[HSE] BaSnS2 (barium tin sulfide) (P21/c): calculated band-gap energy = 2.3 eV [experiment: band gap = 2.4 eV (monoclinic)]
[HSE] wurtzite CdTe: calculated band-gap energy = 1.6 eV [experiment: CdTe (P63mc): band gap = 1.47 eV (film, UV-Vis absorption)]
[HSE] Si9O4N6 (P21): calculated band-gap energy = 1.5 eV
[HSE] RaBa3SrO9 (I4mm): calculated band-gap energy = 3.4 eV
[HSE] NiGeSb2 (P21/c): calculated band-gap energy = 0.0 eV
[HSE] lizardite (Mg3Si2O9H4) (P31m): calculated band-gap energy = 6.3 eV
[DD-RSH-CAM with spin-orbit coupling] ordered Cd0.5Zn0.5O (Pna21): calculated band-gap energy = 2.5 eV
[GGA-PBEsol] SrHf20S12 (P2/m): calculated band-gap energy = 0.0 eV
[HSE] Be2Y2CaP4ON10 (Cmm2): calculated band-gap energy = 4.5 eV
[HSEsol] InZn7Mg6Te7Se7 (P1): calculated band-gap energy = 1.5 eV
[r²SCAN] Zr30LiGe8N10Te4 (P2/m): calculated band-gap energy = 0.0 eV
[HSEsol] Sn15Cd8TiMg8P32 (P-4): calculated band-gap energy = 1.8 eV
[r²SCAN] WCrAs4 (C2/m): calculated band-gap energy = 0.0 eV
[r²SCAN] C15 LaOs2 (Fd-3m), no spin: calculated band-gap energy = 0.0 eV [experiment: LaOs2 (C15, Fd-3m): band gap = 0 eV (a metal, no gap)]
[HSE] YbBe2N2 (I4/mcm): calculated band-gap energy = 1.5 eV
[HSE] DyAgS2 (R-3m) (remark: 4f levels left out): calculated band-gap energy = 3.1 eV
[r²SCAN] Ni-Cu-Be compound NiCu2Be3 (P-3m1): calculated band-gap energy = 0.0 eV
[r²SCAN] Ta5Cr2C5 (I4/mmm), no spin: calculated band-gap energy = 0.0 eV
[HSE06+D3] cubic Cs3Sb (Fm-3m): calculated band-gap energy = 1.6 eV [experiment: band gap = 1.6 eV (DO3)]
[HSE] Gd2Bi4O9 (gadolinium bismuth oxide) (I4/m): calculated band-gap energy = 3.0 eV
[r²SCAN] Zr6Pd16Ge7 (zirconium palladium germanide) (Fm-3m): calculated band-gap energy = 0.0 eV
[HSE] Cu7Se4 (copper selenide) (Pnma): calculated band-gap energy = 0.0 eV
[r2SCAN+rVV10] Hf2Al2Sc5CsN10 (P-3m1): calculated band-gap energy = 0.4 eV
[DD-RSH-CAM with spin-orbit coupling] GaBe2GeSiN5 (P21): calculated band-gap energy = 6.1 eV
[r²SCAN] TaPtSi (tantalum platinum silicide) (Pnma): calculated band-gap energy = 0.0 eV
[r2SCAN+rVV10] Rb2AgTbCl6 (rubidium silver terbium chloride) (Fm-3m) (remark: 4f levels left out): calculated band-gap energy = 4.2 eV
[HSE] CoZn2GdN16H32Cl8 (P2/m): calculated band-gap energy = 1.2 eV
[HSE] Pb15PtS32 (lead platinum sulfide) (C2), nonmagnetic calculation: calculated band-gap energy = 0.8 eV
[HSE] Ba4AsSe3 (I4/mmm): calculated band-gap energy = 0.0 eV
[HSE] Li2MgB4C4 (P21/m): calculated band-gap energy = 1.4 eV
[HSE] Na3Ge5SbO14 (P321): calculated band-gap energy = 4.0 eV
[B3LYP] SnCu12Si5O18 (P1), nonmagnetic calculation: calculated band-gap energy = 2.4 eV